| formula | symmetry | case | method | remark | result | expt. |
|---|---|---|---|---|---|---|
| B6 Ta2 Tb1 | P6/mmm | - | PBE | 4f moments left out | magnetic moment 0.0 μB/atom | - |
| Mn1 O4 Ru2 | I41md | - | r²SCAN+U | - | formation energy -1.3 eV/atom | - |
| TiO | P-62m | - | r2SCAN | - | bulk modulus K 234 GPa | - |
| C3 Mo4 W4 | P2/m | - | r2SCAN | - | shear modulus of elasticity 143.1 GPa; Young's modulus E 373 GPa | - |
| Ag1 C2 K1 | P4/mmm | - | r²SCAN+rVV10 | - | density ρ 3.05 g/cc; E_compound − E_competing phases 386 meV/atom; crystal binding energy relative to isolated atoms 4.52 eV/atom | - |
| Li1 Mg3 Mo1 O5 | P2 | - | r²SCAN+U | - | average volume per atom 10 Å3/atom | - |
| LiMnAs | P4/nmm | - | r2SCAN | - | average volume per atom 17 Å3/atom | volume 18.72 Å³/atom (diffraction) |
| Fe8 O16 Si3 | Pm | - | r²SCAN+U | - | magnetic moment 1.0 μB/atom | - |
| Pb3Zn3WO6(PO4)2 | P321 | - | r2SCAN | - | ε_elec from r2SCAN 3.97 | - |
| O10 Pr6 | P1 | - | HSE06 | 4f levels left out | calculated E_g^dir 5.33 eV | - |
| Ba1 Na2 S2 | P-3m1 | - | HSE06 | - | calculated band gap E_g 4.0 eV | - |
| Cs1 Te3 V1 | P63/mmc | - | PBE | - | largest local moment 0.91 μ_B; J_s 0.00 T; modulus of the electron spin polarization P(E_F) 0.0 %; E(lowest non-FM order) − E(FM) -3 meV per magnetic atom | - |
| Ga1 Mo1 O3 | R-3 | - | r²SCAN+U+rVV10 | - | largest local moment 1.68 μ_B; J_s 0.00 T | - |
| Ba2 O6 Sn1 W1 | Fm-3m | - | r2SCAN | - | density ρ 7.02 g/cc; E_compound − E_competing phases 186 meV/atom; crystal binding energy relative to isolated atoms 5.71 eV/atom | - |
| YHf2TiN4 | P63/mmc | - | r2SCAN | - | formation energy -1.9 eV/atom | - |
| Br3 F6 Nb1 | C2 | - | r²SCAN+rVV10 | - | average volume per atom 20 Å3/atom | - |
| Na4 O5 Te1 | P-1 | - | PBE | - | density ρ 3.88 g/cc; E_compound − E_competing phases -66 meV/atom; crystal binding energy relative to isolated atoms 3.75 eV/atom | - |
| Bi1 F6 Li3 | P21/m | - | r2SCAN | - | formation energy -2.9 eV/atom | - |
| Cs2AgBr4 | Cmmm | no spin | HSEsol | - | calculated E_g^dir 0.45 eV; density ρ 4.51 g/cc | - |
| yttrium(III) telluride (Y2Te3) | R-3m | no spin | r²SCAN+rVV10 | - | formation energy -1.6 eV/atom | - |
| WFe4NiAl4 | P4/nmm | - | PBEsol | - | average volume per atom 12 Å3/atom | - |
| B2 Pd1 S4 | P42/mnm | - | r²SCAN+rVV10 | - | formation energy -0.5 eV/atom | - |
| W3CP | Cmcm | - | r2SCAN | - | density ρ 15.41 g/cc; E_compound − E_competing phases 271 meV/atom; crystal binding energy relative to isolated atoms 6.95 eV/atom; total density of states (TDOS) at E_F 0.53 per eV per atom | - |
| Cr1 F4 K1 | Cmc21 | - | PBE | - | formation energy -2.8 eV/atom | - |
| sodium manganese dioxide (NaMnO2) | P21/c | - | PBE | - | formation energy -1.7 eV/atom | - |
| tungsten dioxydibromide (WO2Br2) | Cc | - | optB86b-vdW | - | formation energy -1.5 eV/atom | WO2Br2 (phase not stated): formation enthalpy -170.3 kcal/mol (298 K) |
| PH2Cl | P21/c | - | r²SCAN+D4 | - | average volume per atom 17 Å3/atom | - |
| Lu2 O6 Rb1 Ta1 | P21 | - | r²SCAN with spin-orbit coupling | - | VB-edge spin splitting Δ_v from r2SCAN 4 meV; α_R (VBM, r2SCAN) 0.04 eV Å; conduction-band-edge spin splitting calculated with r²SCAN 69 meV; valley splitting at the valence band maximum (r2SCAN) 0.000 meV | - |
| Ga1 Li1 O6 Si2 | Cc | - | r2SCAN | - | average volume per atom 18 Å3/atom | Ga1 Li1 O6 Si2 (P21/c): volume 10.07 Å³/atom (265 K, diffraction) |
| Ho2CoPa4O14 | P42/mnm | - | r²SCAN+U | 4f moments left out; the magnetic order is undecided | magnetic moment 0.1 μB/atom | - |
| half-Heusler TaIrSn | - | - | PBE0 | - | calculated band gap E_g 2.3 eV | optical gap 2.4 eV (diffuse reflectance) |
| Li5 Mn6 N6 | I4/mmm | - | r2SCAN | - | average volume per atom 11 Å3/atom | - |